| Compound | Symmetry | Case | measured | Theory | Remark | Result |
|---|---|---|---|---|---|---|
| calcium titanate (CaTiO₃) | Pm3̄m | - | - | PET-OMat-S+D3(BJ) (machine-learned potential) | - | lowest optical phonon at the zone centre (negative if imaginary) -130.3 cm⁻¹ |
| GaInAl2N4 | P4/mmm | at 4 GPa | - | PBEsol | - | volume 9.7 Å³/atom |
| GeIn₄O₈ | C2/m | - | - | PBE | - | electron effective mass 0.21 m_e |
| PbPdS₂ | Imma | - | - | PW91 | - | formation energy -0.45 eV/atom |
| ordered Hf₀.₅Ti₀.₅S₂ | P2/m | +1.5% shear deformation between [010] and [001] | - | HSE06 | - | computed band gap 0.79 eV |
| O₆Pb₂SbSc | Imm2 | - | - | PET-MAD-S 1.6 (machine-learned potential) | - | volume 13.6 Å³/atom |
| sodium peroxide (NaO) | Pm3̄m | - | - | r²SCAN+rVV10 | doubtful: it includes the strain energy of another functional's geometry | energy relative to the P-62m structure 533.3 meV/atom |
| ClO₄Tl | F4̄3m | (001) biaxial strain, ε = +1.5% | unstrained ClO4Tl (Pnma): density 4.8 g/cm³ (298 K) | PBE | - | density 4.184 g/cm³; mean distance to the nearest neighbour 1.764 Å; shortest distance from O to its first shell of neighbours 1.472 Å; longest distance from O to its first shell of neighbours 1.472 Å; strain normal to the (001) plane -1.490 % |
| ordered BiSbSe₁.₅Te₁.₅ | Cm | - | - | PET-MAD-S 1.6+D3(BJ) (machine-learned potential) | - | lowest optical phonon at the zone centre (negative if imaginary) 32.99 cm⁻¹ |
| HfO₆Si₂ | C222 | - | - | PET-OMAD-S (machine-learned potential) | - | volume 16.9 Å³/atom |
| TiF2Br2 | Cmmm | -0.8% biaxial strain in the (010) plane | - | PBE+D3(BJ) | - | volume 24.2 Å³/atom |
| C₂Hf₂N₃Ti₃ | I4/mmm | (001) biaxial strain, ε = +1.6% | - | optB86b-vdW | - | density of states within about 0.2 eV of the Fermi level 0.370 states/eV per atom; energy relative to the unstrained cell 9.361 meV/atom; mean in-plane stress, positive in tension 8.827 GPa |
| AsCa₂O₆Sc | I4/m | - | - | CHGNet 0.3.0+D3(BJ) (machine-learned potential) | without LO-TO splitting | highest zone-center phonon 828 cm-1 |
| AgC₂FeO₆ | R3̄ | -3% [0001] uniaxial strain, lateral dimensions fixed | - | revPBE | not the ground state | magnetic moment 0.50 μB/atom |
| Cu2AlSb | Pmn21 | +1.5% uniaxial strain along [001] | - | PET-OMat-S (machine-learned potential) | - | energy relative to the unstrained cell 1.162 meV/atom; uniaxial stress, positive in tension 1.393 GPa |
| ordered W₀.₅Mo₀.₅ | Cmme | (001) biaxial strain, ε = +1.5% | - | PBEsol | - | volume 15.7 Å³/atom |
| 2H-gallium antimonide | - | - | - | PET-MAD-S 1.6+D3(BJ) (machine-learned potential) | - | volume 28.4 Å³/atom |
| gamma-Cu3Sn | Fm-3m | - | Cu3Sn (ε): formation enthalpy -31 kJ/mol (298 K) | LAK | doubtful: it includes the strain energy of another functional's geometry | formation energy 0.14 eV/atom |
| ordered Ge₀.₂₅Si₀.₇₅ | R3m | (0001) biaxial strain, ε = +3% | Ge0.25Si0.75 (diamond-type random alloy, Fd-3m): highest zone-centre phonon 502 cm⁻¹ (film, 300 K, Raman scattering) | PBE | without LO-TO splitting | highest zone-center phonon 464 cm-1 |
| tetragonal scheelite BiVO4 | I41/a | - | - | WC | doubtful: it includes the strain energy of another functional's geometry | formation energy -2.07 eV/atom |
| ordered YIn₀.₅Ga₀.₅O₃ | P6̄m2 | (0001) biaxial strain, ε = -1% | - | MACE-MPA-0 (machine-learned potential) | - | energy relative to the unstrained cell 1.688 meV/atom; mean in-plane stress, positive in tension -2.007 GPa |
| C₂CoY | Amm2 | - | - | PET-OMat-S (machine-learned potential) | - | formation energy -0.41 eV/atom |
| ordered Sn₀.₅Si₀.₅O₂ | Cmmm | lattice fixed to that of SnGeO₄ | - | PBEsol | - | lowest optical phonon at the zone centre (negative if imaginary) 177.2 cm⁻¹ |
| InGaAlSb3 | P3m1 | +2.4% uniaxial strain along [11-20] | - | PBEsol | - | lowest optical phonon at the zone centre (negative if imaginary) 32.50 cm⁻¹ |